NaIO3 in Pnma | HSE06 | cell parameter a: 6.448 Å | cell parameter along the b axis: 8.190 Å | c-axis length: 5.773 Å [experiment: a = 6.395 Å (293 K, on the paper's own axes)]
In4GaAlP6 in P3m1, Se substituting for P (site 4 of 6), 1 in 18 | r2SCAN | cell parameter a: 4.097 Å | c-axis length: 19.93 Å | average distance from the dopant site to its 4 nearest neighbors: 2.611 Å | relative variation of the volume per atom: 1.079 %
pilsenite (Bi<sub>4</sub>Te<sub>3</sub>) | r2SCAN | cell parameter a: 4.470 Å | c-axis length: 43.63 Å [experiment: a = 4.446, c = 41.94 Å (pilsenite, X-ray diffraction)]
In2Ga8P5Sb5 in Cm | r2SCAN | cell parameter a: 34.11 Å | cell parameter along the b axis: 4.157 Å | c-axis length: 7.224 Å